First-principles data

[PBE+D3(BJ)] Bi2Te3 (R-3m): formation enthalpy = -0.22 eV per atom; vs experimental value: formation enthalpy = -79.21 kJ/mol (powder, 298 K, EMF of concentration cells)
[SevenNet-0 (machine-learned potential)] high-temperature clinoenstatite (MgSiO3) (C2/c): formation enthalpy = -2.84 eV per atom; vs experimental value: MgSiO3 (enstatite, Pbca): formation enthalpy = -3.2038 eV/atom (298 K, assessed for consistency with phase equilibria)
[PET-OMat-S+D3(BJ) (machine-learned potential)] Mg3ZnSe3Te (P1): formation enthalpy = -0.97 eV per atom
[PBEsol] GaAlAsSb (P3m1) (remark: doubtful: it includes the strain energy of another functional's geometry): formation enthalpy = -0.21 eV per atom
[PBE] Hf3Zr3N4O6 (Cm): formation enthalpy = -2.65 eV per atom
[PBEsol] TiHf2NbO8 (C2/m) (remark: doubtful: it includes the strain energy of another functional's geometry): formation enthalpy = -3.23 eV per atom
[LDA] BaPbTi2O6 (I4mm) (remark: doubtful: it includes the strain energy of another functional's geometry): formation enthalpy = -2.99 eV per atom
[PET-OMat-S (machine-learned potential)] ordered Ta0.5Nb0.5N (Cmc2_1): formation enthalpy = -1.18 eV per atom